| Crystal | Space group | System | Functional | Remark | Result | lab value |
|---|---|---|---|---|---|---|
| Ba₂LaTaO₆ | C2/m, monoclinic | - | TPSS | - | calculated smallest direct gap 3.925 eV | - |
| FePd | Pm-3m, cubic | - | EAM (force field) | not the ground state | shear modulus (VRH average) 42.67 GPa; Young's modulus E in the Hill approximation 118.2 GPa; C11 186.7 GPa; C12 162.0 GPa; C44 91.29 GPa | - |
| ordered Nb₀.₈Ta₀.₂N | R-3m, rhombohedral | - | PET-OMat-S (machine-learned potential) | - | shear modulus (VRH average) 72.35 GPa; Young's modulus E in the Hill approximation 199.5 GPa; C11 372.6 GPa; C12 206.2 GPa; C13 251.3 GPa; C33 308.6 GPa | - |
| Co₂AgCu₂ | R-3m, rhombohedral | - | PET-OMat-S (machine-learned potential) | - | shear modulus (VRH average) 50.23 GPa; Young's modulus E in the Hill approximation 134.8 GPa; C11 245.0 GPa; C12 114.9 GPa; C13 84.81 GPa; C33 227.5 GPa | - |
| rock-salt ScBi | - | -0.5% uniaxial strain parallel to [111] | PET-MAD-S 1.6 (machine-learned potential) | - | lowest ω_opt(Γ) (< 0 if imaginary) 179.4 cm⁻¹ | - |
| Mg4TiSnO8 | F-43m | - | DFT (PBEsol) | - | cell volume per atom 10.9 Å^3/atom | - |
| ordered Mg₀.₅Zn₀.₅Se | P3m1, trigonal | -1.6% (0001) biaxial strain | DFT (PBEsol) | - | cell volume per atom 23.7 Å^3/atom | - |
| SiGe | P-3m1 | - | GFN1-xTB (tight binding) | - | C44 29.64 GPa | - |
| Ta₂NbC₃ | Immm, orthorhombic | in the Ta₂VC₃ lattice | DFT (PBEsol) | - | near-Fermi-level density of states (DOS, window half-width ≈ 0.2 eV) 0.292 states/eV per atom | - |
| Pb₃Ti₂SnO₉ | P4/mmm, tetragonal | - | DFT (r2SCAN) | - | a-axis length 3.996 Å; unit-cell parameter c 11.93 Å; mass density 8.544 g cm⁻³; nearest-neighbor distance averaged over all atoms 2.133 Å; shortest Pb–X distance (X in the first shell) 2.775 Å; longest Pb–neighbour distance in the first coordination sphere 2.891 Å | - |
| ScN | P-6m2 | - | LAK | - | cell volume per atom 12.0 Å^3/atom | ScN (Fm-3m): volume = 10.94 Å³/atom (diffraction) |
| Fe₃NiB₂ | Fmm2, orthorhombic | - | DFT (PBE) | - | near-Fermi-level density of states (DOS, window half-width ≈ 0.2 eV) 0.701 states/eV per atom; spin polarization near the Fermi level -15.17 %; maximum spin magnetic moment on a single atom 2.018 μB | - |